| Compound | Symmetry | System | lab value | Functional | Remark | Result |
|---|---|---|---|---|---|---|
| PtRb2Cl4 | P4/mmm, No. 123 | - | - | PBEsol | - | minimum optical phonon frequency ω_min at the Γ point (imaginary modes negative) 63.66 cm⁻¹; average high-frequency dielectric constant 2.749; direction-averaged n(0) 1.658 |
| ordered Ge0.25Si0.75O2 | C2/m, No. 12 | - | - | PBE | - | theoretical min. direct gap 3.548 eV |
| In4C3 | R-3m | - | - | PBEsol | - | DOS near EF (about ±0.2 eV) 0.051 states/eV per atom |
| ordered TiGa0.5Al0.5 | P4/mmm, No. 123 | - | - | rVV10 | - | DOS near EF (about ±0.2 eV) 0.821 states/eV per atom; Fermi velocity averaged over the Fermi surface 3.479 10⁵ m/s |
| Al2Ni4MoNb | P4/mmm, No. 123 | under +3% shear between [001] and [100] | - | PBE | - | theoretical electronic band gap 0.00 eV |
| ordered Ge0.75Si0.25 | R3m, No. 160 | -1.5% biaxial strain parallel to (0001) | - | LDA | - | cell volume per atom 20.7 Å3/atom |
| ordered InP0.25As0.75 | P-43m, No. 215 | under uniaxial strain of +1.6% in the [111] direction, other dimensions fixed | - | r2SCAN | - | total energy per atom referenced to zero strain 2.443 meV per atom; applied uniaxial stress (σ > 0 for tension) 1.779 GPa |
| ordered Hf0.5Ti0.5WSi2 | Pmm2, No. 25 | - | - | PW91 | doubtful: it includes the strain energy of another functional's geometry | enthalpy of formation -0.21 eV/atom |
| SnNiO2Cl2 | - | freestanding sheet, uniaxial ε = -0.75% along the shortest lattice translation | - | LDA | - | length of lattice vector a 3.309 Å; b-axis length 3.970 Å; mean NN distance 2.147 Å; vertical distance between the top and bottom atoms 5.166 Å; shortest O–neighbor distance in the first coordination shell 2.013 Å; longest O–neighbour distance in the first coordination sphere 2.198 Å |
| MnLi | Pm-3m | - | - | LDA | not the ground state | DOS near EF (about ±0.2 eV) 1.047 states/eV per atom; Fermi velocity averaged over the Fermi surface 2.274 10⁵ m/s; spin polarization near the Fermi level -74.67 %; maximum site-projected spin moment 3.336 μ_B |
| Hg2SSe | P3m1 | - | - | PBE | without LO-TO splitting | highest-frequency Γ mode without LO–TO splitting 225 cm⁻¹ |
| NbSi2C3 | P3m1, No. 156 | -1.2% biaxial strain parallel to (11-20) | - | r2SCAN | - | cell volume per atom 11.4 Å3/atom |
| Mg3CdZn2O6 | Cm | - | - | PBEsol+U | doubtful | harmonic mean of the directional hole effective masses 1.279 m_e |
| wurtzite GaSb | P63mc | - | - | WC | - | cell volume per atom 29.0 Å3/atom |
| VSe2 | - | freestanding sheet | - | HSE06 | - | maximum site-projected spin moment 1.317 μ_B |
| PdCdLi2 | Fm-3m, No. 225 | - | - | PET-OMat-S (machine-learned potential) | - | cell volume per atom 15.4 Å3/atom |
| ordered CdSe0.75Te0.25 | P4/mmm, No. 123 | - | - | LDA | - | enthalpy of formation -0.38 eV/atom |
| beta-cristobalite SiO2 | Fd-3m, No. 227 | +1.2% uniaxial deformation along [001] | - | PBE | - | total energy per atom referenced to zero strain 0.632 meV per atom; applied uniaxial stress (σ > 0 for tension) 0.999 GPa |
| ordered InP0.8Sb0.2 | R3m, No. 160 | -1% biaxial strain parallel to (11-20) | - | GFN1-xTB (tight binding) | - | total energy per atom referenced to zero strain 0.099 meV per atom; ⟨σ∥⟩ (tension positive) -0.499 GPa |
| SiGe3O8 | Immm | at 4.5 GPa | - | PBEsol | - | longest O–neighbour distance in the first coordination sphere 1.905 Å; volume strain εV -1.784 % |
| InTe | - | freestanding sheet | - | LDA | - | theoretical electronic band gap 1.66 eV |
| BN | P-6m2 | - | BN (hexagonal layered, P63/mmc): smallest direct gap = 6.36 eV (film, 300 K, photocurrent excitation spectroscopy) | HSE06 | - | theoretical min. direct gap 5.789 eV |
| Mo2WNb2 | C2/m, No. 12 | -1.2% uniaxial deformation along [010] | - | PW91 | - | DOS near EF (about ±0.2 eV) 0.540 states/eV per atom |
| wurtzite HgSe | - | - | - | PBE | - | minimum optical phonon frequency ω_min at the Γ point (imaginary modes negative) 21.24 cm⁻¹ |
| ordered Sn0.5Si0.5O2 | F-43m, No. 216 | - | - | SevenNet-0+D3(BJ) (machine-learned potential) | - | aggregate compressional wave velocity VP 7.245 km/s; aggregate shear-wave velocity VS 3.011 km/s; Debye characteristic temperature from elastic data 358.2 K |
| SrAl2ZrO6 | I-42m | - | - | SCAN | - | theoretical min. direct gap 3.245 eV |
| Al3Ni3Zr2Hf | Amm2, No. 38 | - | - | PBE | - | longest Hf–neighbour distance in the first coordination sphere 3.017 Å |
| In2GaP3 | P3m1 | +2.4% shear strain between [1-100] and [11-20] | - | GFN1-xTB (tight binding) | - | total energy per atom referenced to zero strain 1.387 meV per atom; shear stress 0.755 GPa |
| Ga3B2NP4 | R3m, No. 160 | - | - | PBEsol | - | cell volume per atom 14.8 Å3/atom |
| ordered InTe0.5Se0.25S0.25 | P3m1, No. 156 | - | - | PBE+D3(BJ) | - | enthalpy of formation -0.38 eV/atom |
| Rh2NiCuF12 | P-1, No. 2 | - | - | AM05 | doubtful: it includes the strain energy of another functional's geometry | enthalpy of formation -1.53 eV/atom |
| CdIn2SiO6 | P-6m2 | - | - | LDA | doubtful: it includes the strain energy of another functional's geometry | enthalpy of formation -1.84 eV/atom |